DFT results

1. NbWSi4 in Amm2, +0.75% biaxial strain in the (010) plane: GGA-PBE a-axis lattice constant 4.169 angstrom, b lattice parameter 3.269 angstrom, unit-cell edge length c 12.86 angstrom, mass density 7.376 g/cm3, average nearest-neighbor distance 2.640 angstrom, minimum first-shell distance around Nb 2.701 angstrom
2. trigonal In2GaP3 (indium gallium phosphide) in P3m1, under uniaxial strain of +1.5% in the [0001] direction: GLLB-SC mh* (harmonic average over directions) 0.200 mₑ
3. rhombohedral ScAlIn2O6 (scandium aluminum indium oxide) in R3, +2.4% isotropic strain within the (10-10) plane: GGA-PBEsol average volume per atom 11.6 A^3/atom
4. hexagonal Li-Pd compound Li2Pd in P6/mmm: r²SCAN DOS within ~0.2 eV of EF 0.226 states/eV per atom, average Fermi velocity 8.975 10⁵ m/s
5. rhombohedral YInGa2N4 (yttrium indium gallium nitride) in R3m: GGA-PBEsol (remark: doubtful) mh* (harmonic average over directions) 0.765 mₑ
6. orthorhombic SnGeTe4 in Cmc21: rev-vdW-DF2 DOS within ~0.4 eV of EF 0.403 states/eV per atom
7. NiSb2 in Pnnm, +0.8% biaxial strain in the (010) plane: PET-MAD-S 1.6 (machine-learned potential) strain energy 1.221 meV/atom, half-trace of the in-plane stress tensor (compression negative) 1.172 GPa
8. orthorhombic BiSbO4 in Cmmm, under an applied pressure of 4 GPa: HSE06@PBE calculated electronic band gap 1.85 eV
9. B2 NiAl, under uniaxial strain of -2% in the [110] direction: EAM (force field) average volume per atom 11.3 A^3/atom; vs experiment: unstrained NiAl (Pm-3m): volume = 11.96 Å³/atom (diffraction)
10. monoclinic TaPtTe4 (tantalum platinum telluride) in P2/m: r²SCAN+D3(BJ) a-axis lattice constant 6.164 angstrom, b lattice parameter 3.878 angstrom, unit-cell edge length c 6.905 angstrom, mass density 8.919 g/cm3, average nearest-neighbor distance 2.729 angstrom, cell angle beta (conventional cell) 90.65 deg
11. YCu in Pnma, on the lattice of YNi: GGA-PBEsol average nearest-neighbor distance 2.670 angstrom, avg. NN distance at the Cu site (2 neighbors) 2.488 angstrom
12. zinc-blende BeS in F-43m, -3% uniaxial strain along [001], other dimensions held: PBEsol+D3(BJ)-ATM calculated minimum direct band gap 5.420 eV
13. tetragonal Sr-Al compound SrAl4 in I4/mmm: rev-vdW-DF2+U average volume per atom 22.1 A^3/atom
14. orthorhombic Ga2AlN3 (gallium aluminum nitride) in Immm: HSE calculated electronic band gap 2.68 eV; vs experiment: Ga2AlN3 (alloy, P63mc): band gap = 4.09 eV (film, photoluminescence peak)
15. rhombohedral Sn2SSe in R-3m, -1% isotropic strain within the (10-10) plane: PET-OMAD-S (machine-learned potential) (remark: without LO-TO splitting) top zone-centre optical mode 174 cm-1
16. NbWS3Se, nanosheet: GGA-PBE calculated electronic band gap 0.00 eV
17. tetragonal InScN2 (indium scandium nitride) in P4/mmm: WC (remark: without LO-TO splitting) top zone-centre optical mode 508 cm-1
18. α-PbO in P4/nmm: DFT-LDA minimum optical phonon frequency ω_min at the Γ point (imaginary modes negative) 91.04 cm-1
19. monoclinic In4Al4As7Sb in Pm, -0.5% isotropic strain within the (001) plane: HSE06@PBE calculated minimum direct band gap 0.924 eV
20. cubic Fe-Co-Mn compound Fe4Co3Mn in Im-3m: DFT-LDA (remark: doubtful: it includes the strain energy of another functional's geometry) heat of formation 0.10 eV atom⁻¹
21. trigonal TiO2 (titanium oxide) in P3221: HSE calculated minimum direct band gap 5.135 eV; vs experiment: TiO2 (anatase, I41/amd): smallest direct gap = 3.98 eV (experiment quoted from earlier work)
22. monoclinic Sc5GaN6 (scandium gallium nitride) in C2/m, shear strain of +4.5% between the [001] and [010] directions: GGA-PBE calculated minimum direct band gap 0.460 eV
23. MgCdS2 in P3m1: GGA-PBEsol average volume per atom 23.7 A^3/atom
24. rhombohedral HfSSe in R3m, under uniaxial strain of -1% in the [1-100] direction: PBE+D3(BJ) (remark: doubtful: the gap is so narrow that the bands may be inverted) electron band mass 0.26 mₑ